First-principles data

Rh2Te3 in R-3c by DFT (r2SCAN) -> E_f -0.43 eV atom⁻¹
WN in P63/mmc by DFT (r2SCAN) -> bulk modulus B0 407 GPa [lab value: WN (P-6m2): bulk modulus 342 GPa (powder, hydrostatic volume compression)]
Ca2VWO6 in P2_1/c by r²SCAN+U -> calculated band gap 0.90 eV
Mg3Cd(O2)F6 in R-3 by r²SCAN+rVV10 -> theoretical density 4.32 g/cc, formation energy with respect to competing phases 191 meV/atom, atomization energy per atom 4.41 eV atom⁻¹
Ca15Zn4BeO20 in P1 by r²SCANh -> cell volume per atom 13.0 Å³/atom
defect spinel Zn2Ti3O8 by r²SCAN+U -> bulk modulus B0 140 GPa
Ta3NbO4(AsO4)4 in P4 by DFT (r2SCAN) -> bulk modulus B0 72 GPa
(0 3 1) TaMo2Te5I surface in Pmmn by DFT (r2SCAN) (remark: perhaps lowered by a distortion) -> surface energy γ 0.08 J/m^2
Cu2NS4 in P2/m, scheme: MBD-FI, parts: layers by HSE06 without dispersion (on r²SCAN+rVV10's structures) -> E_exf (HSE06, no dispersion) -0.7 meV Å⁻²
AgBe4SbO7 in P63mc, elements: metals by DFT (r2SCAN) -> minimum swap energy ΔE_swap over pairs of unlike atoms 4.69 eV
NaCd2ScHf2S8 in P222_1 by r²SCAN+rVV10 -> calculated band gap 1.29 eV
Mg18Mo18N35 in P3m1, without spin polarization by DFT (r2SCAN) -> E_f -1.04 eV atom⁻¹